[optB86b-vdW] Ca2In3I7 [Immm, #71]: average volume per atom = 41.0 Å3/atom
[r2SCAN+rVV10] BaZn2 [Imma, #74]: average volume per atom = 25.1 Å3/atom
[r2SCAN] NaCd(SCN)3 [P63/m, #176]: average volume per atom = 26.8 Å3/atom
[r2SCAN+rVV10] aluminum iodide [P21/c, #14]: average volume per atom = 41.0 Å3/atom [lab value: volume 41.17 Å³/atom (diffraction)]
[r2SCAN+rVV10] lead cyanamide [C2/m, #12]: average volume per atom = 16.1 Å3/atom [lab value: PbCN2 (Pna21): volume 15.75 Å³/atom (diffraction)]
[r2SCAN+rVV10] Rb2Cd3InAs4 [Cm, #8]: average volume per atom = 28.6 Å3/atom
[r2SCAN] Pd3Tl7 [P63mc, #186]: average volume per atom = 23.9 Å3/atom
[r2SCAN] Mg6SbPN2 [R32, #155]: average volume per atom = 15.4 Å3/atom
[r2SCAN] Li6BeO4 [Cmcm, #63]: average volume per atom = 7.9 Å3/atom
[r2SCAN+rVV10] Ag2In2SiSe6 [Cc]: average volume per atom = 25.6 Å3/atom
[r2SCAN] Li2RhGe [Fm-3m]: average volume per atom = 12.5 Å3/atom
[r2SCAN] LiFe2Si [Pmmn, #59]: average volume per atom = 11.7 Å3/atom
[r2SCAN+rVV10] Bi2ICl [C2/m, #12]: average volume per atom = 35.4 Å3/atom
[r2SCAN+rVV10] TlGeI2Br [Pc, #7]: average volume per atom = 37.2 Å3/atom
[HSE06+D3] tin selenohypodiphosphate [R-3, #148]: average volume per atom = 25.8 Å3/atom [lab value: Sn2P2Se6 (P21/c): volume 25.25 Å³/atom (diffraction)]
[PBEsol] ScMo2B6 [C2/m, #12]: average volume per atom = 8.8 Å3/atom
[PBE] MgRh6P4 [P-6m2, #187]: average volume per atom = 14.0 Å3/atom [lab value: volume 13.69 Å³/atom (diffraction)]
[r2SCAN] Bi2ZnO4 [I222]: average volume per atom = 16.3 Å3/atom
[r2SCAN+rVV10] TiO(SeO3) [P21/c, #14]: average volume per atom = 12.6 Å3/atom
[r2SCAN] LiPdH [P213, #198]: average volume per atom = 10.0 Å3/atom
[r2SCAN] BiSn2Te2 [R-3m, #166]: average volume per atom = 33.0 Å3/atom
[r2SCAN] KHg2 [Imma, #74]: average volume per atom = 31.7 Å3/atom [lab value: volume 30.55 Å³/atom (diffraction)]
[r2SCAN] YbGaSi [P-6m2, #187]: average volume per atom = 19.9 Å3/atom
[r2SCAN] AlSi7O5N7 [P1, #1]: average volume per atom = 12.0 Å3/atom